First-principles data

Task: estimate the DFT (r2SCAN) result for rhombohedral RbHf4Zr2TiN8 (R-3m).
Answer: compression modulus 203 GPa

Task: estimate the hybrid DFT (HSE06) result for rhombohedral ZnAu3O4 (R-3m).
Answer: computed electronic band gap 1.4 eV

Q: What does DFT (r2SCAN) give for LiAl7O2N6 (Pbam)?
A: The G-modulus is 106 GPa and the modulus of elasticity in tension is 263 GPa.

Q: What does r2SCAN+rVV10 give for hexagonal NaSnN (P63mc)?
A: The mean atomic volume is 17 Å³ per atom.
In the lab, it shows a volume of 17.44 Å³/atom (220 K, diffraction).